First-principles data

Formula, Space group, Case, Theory, Remark, Result, measured
hcp Mg, -, -, LDA, -, frequency of the lowest Γ-point optical mode (negative values denote imaginary frequencies) 136.8 cm^-1, -
orthorhombic Co6 Gd5 In11, Cmmm, -, PBE+U, -, highest spin moment of any atom 6.970 μ_B, -
cubic Ag1 Cu1 In1 Ni1, F-43m, -, LDA, -, heat of formation 0.04 eV per atom, -
MoReS3Se, -, "sheet, +1.5% uniaxial strain along a shortest lattice vector", GGA-PBE, -, average DOS within approximately ±0.2 eV of the Fermi level 0.520 states/eV per atom, -
monoclinic Al3 As5 Ga3 Sb1, Cm, -1% biaxial strain in the (001) plane, HSE06@PBE, -, calculated min. direct gap 1.310 eV, -
As2STe2, R3m, -, revPBE+D3(BJ), -, elastic modulus C11 26.56 GPa; elastic modulus C12 126.8 GPa; elastic modulus C13 43.58 GPa; elastic modulus C33 81.70 GPa; elastic modulus C44 63.25 GPa, -
LiBeP, P4/nmm, +1% biaxial strain in the (001) plane, GGA-PBEsol, -, mean atomic volume 13.1 A^3/atom, unstrained LiBeP (P4/nmm): volume = 13.15 Å³/atom (diffraction)
orthorhombic B1 In3 N4, Cmc2_1, -, PET-OMat-S+D3(BJ) (machine-learned potential), -, compression modulus 150 GPa, -
Ga3AlP3As, R3m, -1.5% biaxial strain in the (11-20) plane, GFN1-xTB (tight binding), -, E_strained − E_unstrained 4.258 meV per atom; ⟨σ∥⟩ (tension positive) -2.072 GPa, -
rhombohedral Mg2 O6 Si1 Ti1, R3, -0.8% biaxial strain in the (10-10) plane, LDA, -, hole conductivity effective mass (directional harmonic mean) 1.652 m_e, -
CsCl-type NaBr, Pm-3m, -, GGA-PBE, without LO-TO splitting, highest Γ-point phonon frequency 57 cm^-1, "NaBr (Fm-3m): highest zone-centre phonon = 135 cm⁻¹ (film, far-infrared transmission)"
rhombohedral Cl4 Cs6 O1, R-3c, -, GGA-PBE, -, heat of formation -1.73 eV per atom, -